First-principles data

GW (G0W0 from PBE) run on ordered SnS0.75Se1.25 (space group Cm, monoclinic), under biaxial strain of -4.5% in the (010) plane (remark: doubtful) finished: calculated smallest direct gap = 0.646 eV
HSE03 run on ordered WS0.75SeTe0.25 (space group P3m1, trigonal) finished: calculated smallest direct gap = 0.966 eV
LAK run on Hf2ZrSiO8 (space group Cmmm), on the lattice of Hf2ZrTiO8 finished: calculated smallest direct gap = 3.055 eV
HSE06@PBE run on YTaO4 (space group P-4m2, tetragonal), P = 1.5 GPa finished: calculated smallest direct gap = 4.783 eV [measured: YTaO4 (C2/c) at ambient pressure: optical gap 5.0 eV (single crystal, absorption edge from Tauc plots of polarized transmittance)]